First-principles data

1. K2FeS2O6 (C2/m): DFT-r2SCAN maximum local spin moment 3.670 Bohr magnetons
2. Al<sub>2</sub>NP (P3m1, no. 156): DFT-PBE (remark: doubtful) elastic modulus C<sub>44</sub> 52.16 GPa, Poisson's ratio (Hill) 0.280, Vickers hardness (empirical model) 8.648 GPa, isotropic aggregate V<sub>P</sub> 8.347 km/s, speed of sound (shear waves, polycrystal) 4.614 km/s, elastic Debye temperature θ<sub>D</sub> 617.0 K
3. wurtzite CdS: DFT-PBEsol (remark: without LO-TO splitting) top zone-centre optical mode 295 cm⁻¹ [lab value: CdS (F-43m): highest zone-centre phonon = 246 cm⁻¹ (film, 4.1 nm, 100 K, in situ resonant Raman)]
4. SnSi<sub>3</sub>C<sub>4</sub> (P3m1, no. 156), +0.75% biaxial strain in the (0001) plane: HSE06@PBE computed VBM–CBM gap 2.04 eV
5. CoRu<sub>2</sub> (Fmmm, no. 69): DFT-r2SCAN (remark: doubtful: it includes the strain energy of another functional's geometry) formation energy from the elements 0.39 eV atom⁻¹
6. Pd<sub>2</sub>Pt<sub>2</sub>GeSi<sub>3</sub> (Pm, no. 6), -2.4% biaxial strain in the (001) plane, other dimensions held: vdW-DF-cx DOS within ~0.2 eV of E<sub>F</sub> 0.268 states/eV per atom
7. Mo<sub>6</sub>W (R-3, no. 148): DFT-PBEsol length of lattice vector a 11.73 angstrom, unit-cell edge length c 2.716 angstrom, crystal density 11.69 g/cm³, avg. NN distance r<sub>NN</sub> 2.714 angstrom, shortest Mo–neighbor distance in the first coordination shell 2.713 angstrom, longest Mo bond length in the first coordination shell 2.718 angstrom
8. gray antimony (Sb), +1.5% uniaxial strain along [0001]: DFT-r2SCAN (remark: doubtful: the k-mesh, or the interpolation on it, may be too coarse) DOS within ~0.2 eV of E<sub>F</sub> 0.062 states/eV per atom
9. TiHfC<sub>2</sub> (Pmmn, no. 59): PET-MAD-S 1.6 (machine-learned potential) average volume per atom 11.4 Å³/atom
10. HgTe (P6<sub>3</sub>/mmc, no. 194): DFT-PBEsol isotropic aggregate V<sub>P</sub> 2.740 km/s, speed of sound (shear waves, polycrystal) 1.147 km/s, elastic Debye temperature θ<sub>D</sub> 127.8 K [lab value: HgTe (F-43m): longitudinal speed of sound = 2.76 km/s (298 K), Debye temperature = 141.5 K]
11. V<sub>2</sub>InLaO<sub>8</sub> (I-4m2, no. 119), on the lattice of LaYV2O8: DFT-PBEsol electron band mass 1.41 m0
12. NiCoSi<sub>2</sub> (P4/mmm, no. 123), on the lattice of CoPdSi2: DFT-PBEsol avg. NN distance r<sub>NN</sub> 2.500 angstrom, avg. NN distance at the Ni site (14 neighbors) 2.696 angstrom
13. wurtzite InN: PET-OMat-S (machine-learned potential) (remark: without LO-TO splitting) top zone-centre optical mode 537 cm⁻¹ [lab value: InN (F-43m): highest zone-centre phonon = 457 cm⁻¹ (film, Raman scattering)]
14. Mo<sub>4</sub>S<sub>5</sub>Se<sub>3</sub> (P3m1, no. 156): HSE06@PBE computed VBM–CBM gap 1.05 eV
15. fcc Cu: DFT (LDA) DOS at E<sub>F</sub> 0.288 states/eV per atom, Fermi velocity averaged over the Fermi surface 11.21 10⁵ m/s, G<sub>VRH</sub> 63.84 GPa, E<sub>VRH</sub> 172.2 GPa, elastic modulus C<sub>11</sub> 233.0 GPa, elastic modulus C<sub>12</sub> 167.7 GPa [lab value: shear modulus = 48 GPa (bulk), Young's modulus = 117 GPa (hard temper), C11 = 168.4 GPa (single crystal, 300 K), C12 = 122 GPa]
16. beta-tin Si (I4<sub>1</sub>/amd, no. 141): LDA (VWN) (remark: doubtful: it includes the strain energy of another functional's geometry) total energy with respect to the Cmcm structure 110.6 meV atom⁻¹
17. NbTaLiKSe<sub>6</sub> (R3, no. 146): SevenNet-0+D3(BJ) (machine-learned potential) average volume per atom 24.2 Å³/atom
18. ZnMg<sub>5</sub>O<sub>6</sub> (C2/m, no. 12), -1% biaxial strain in the (001) plane: PBEsol+D3 computed lowest direct bandgap 4.014 eV
19. δ-NbN, at 8 GPa: DFT-PBE (remark: without LO-TO splitting) top zone-centre optical mode 407 cm⁻¹
20. Cd7S5Se2 (R3m): MACE-MPA-0 (machine-learned potential) G<sub>VRH</sub> 13.75 GPa, E<sub>VRH</sub> 37.60 GPa, elastic modulus C<sub>11</sub> 71.29 GPa, elastic modulus C<sub>12</sub> 37.62 GPa, elastic modulus C<sub>13</sub> 32.49 GPa, elastic modulus C<sub>33</sub> 77.59 GPa
21. Fe<sub>2</sub>Sb (P4/nmm, no. 129): LAK DOS within ~0.2 eV of E<sub>F</sub> 0.451 states/eV per atom, spin polarization near E<sub>F</sub> -25.89 %, maximum local spin moment 2.929 Bohr magnetons
22. Co<sub>2</sub>BaCN (Fmmm, no. 69), -3% biaxial strain in the (001) plane: DFT-PBEsol length of lattice vector a 8.288 angstrom, lattice parameter b 8.337 angstrom, unit-cell edge length c 9.225 angstrom, crystal density 5.861 g/cm³, avg. NN distance r<sub>NN</sub> 1.994 angstrom, shortest Ba–neighbor distance in the first coordination shell 3.185 angstrom
23. Ga<sub>5</sub>YN<sub>6</sub> (P-3m1, no. 164), on the lattice of YSc5N6: DFT-HSE06 computed VBM–CBM gap 0.95 eV
24. WMoN2 (Cm): DFT (LDA) DOS within ~0.4 eV of E<sub>F</sub> 0.388 states/eV per atom